M08-HX gives InAl3As4 (I-42m) (on the lattice of InAl3P4) a calculated smallest direct gap of 3.931 eV.
HSE06 gives LiN<sub>3</sub> (R-3m, no. 166) a calculated smallest direct gap of 5.683 eV.
HSE06 predicts that CuAu-ordered Ga<sub>0.5</sub>Al<sub>0.5</sub>N (under +3.38% shear between [100] and [001]) has a calculated smallest direct gap of 4.144 eV, an energy relative to the unstrained cell of 6.858 meV/atom and a shear stress of 5.987 GPa.
DD-PBE0 gives BaS<sub>2</sub> (Immm, no. 71) (biaxial ε<sub>∥</sub> = +3.6%, (010) plane) a calculated smallest direct gap of 2.886 eV.
HSE06 predicts that ordered Ba0.5Sr0.5SeO3 (#148) has a calculated smallest direct gap of 5.980 eV.
HSE06 predicts that B-Ta<sub>2</sub>O<sub>5</sub> (C2/c, no. 15) has a calculated smallest direct gap of 4.928 eV. In experiments on Ta2O5 (Amm2), the band gap is 4.0 eV (powder, diffuse reflectance).
LC-ωPBE predicts that SiO<sub>2</sub> (I4<sub>1</sub>/amd, no. 141) (lattice parameters set to GeO<sub>2</sub> values) has a calculated smallest direct gap of 11.93 eV. In the lab, unstrained SiO2 (P42/mnm) shows an optical gap of 8.75 eV (single crystal, 290 K, optical absorption threshold).
HSE12s predicts that Sr2GeSe3 (P-3m1) (on the lattice of Sr2SnSe3) has a calculated smallest direct gap of 2.236 eV.